Q: What does r²SCAN+D3(BJ) give for MgSn3O4 [I4mm, #107]?
A: The volume is 17 Å³ per atom.

Task: estimate the HSE06 result for Pt2NbGe2 [I4/mmm, #139].
Answer: volume 16 Å³ per atom

Task: estimate the LC-ωPBE result for NaLiHgTe2 [I-4m2, #119].
Answer: volume 28 Å³ per atom

Q: What does MACE-MPA-0 (machine-learned potential) give for Mg5HgSTe5 [Pmm2, #25]?
A: The volume is 33 Å³ per atom.

Task: estimate the GFN1-xTB (tight binding) result for zirconium triselenide (ZrSe3) [P21/m, #11] (-0.8% uniaxial strain parallel to [001]) (remark: doubtful: it relaxed to a cell whose proportions differ from the given one's by over 8%).
Answer: volume 22 Å³ per atom
When unstrained ZrSe3 (P21/m) is measured, the volume is 23.89 Å³/atom (diffraction).

Task: estimate the PBEsol result for MgCu4P2 [R-3m, #166] (-2% uniaxial strain parallel to [11-20]).
Answer: volume 13 Å³ per atom

Q: What does r²SCAN give for UCoGa5 [P4/mmm, #123] (+3% uniaxial strain parallel to [001])?
A: The volume is 17 Å³ per atom.
Experiment gives unstrained UCoGa5 (P4/mmm) a volume of 17.24 Å³/atom (diffraction).

Q: What does r²SCAN+D3(BJ) give for ReSSe [Cm, #8]?
A: The volume is 19 Å³ per atom.